Simulation summary

Formula & Symmetry & Case & Functional & Result & lab value \\
\hline
potassium ferrite (KFeO$_2$) & No. 122 & - & r2SCAN & ΔH$_f$ -1.80 eV per atom & KFeO2 (Pbca): formation enthalpy = -691 kJ/mol (298 K, thermochemical tables) \\
Be$_3$Mn & No. 115 & - & r2SCAN & shear modulus μ 147 GPa; E-modulus 309 GPa & - \\
NbAl$_3$O$_6$ & No. 15 & spin polarisation off & r2SCAN & ΔH$_f$ -3.07 eV per atom & - \\
MnHgCu$_3$SbO$_6$ & No. 5 & - & r²SCANh & calculated E$_g$ 1.09 eV & - \\
Ru$_2$Cr$_2$O$_{11}$ & No. 59 & - & r²SCAN+U+rVV10 & ρ$_{calc}$ 4.13 g/cm^3; decomposition energy (negative if stable) 114 meV per atom; Fermi-level density of states 0.07 per eV per atom & - \\
Ba6Ni3ScHfRuO18 & R3m & - & r²SCAN+U & compression modulus 140 GPa & - \\
Zn2Sc2O5 & Pnma & - & r2SCAN & calculated E$_g$ 3.10 eV & - \\
cobalt(II) telluride (CoTe) & No. 194 & - & r2SCAN & ρ$_{calc}$ 8.30 g/cm^3; cohesive energy E$_c$ 3.54 eV per atom; Fermi-level density of states 0.308 per eV per atom & density = 8.77 g/cm³ (B8) \\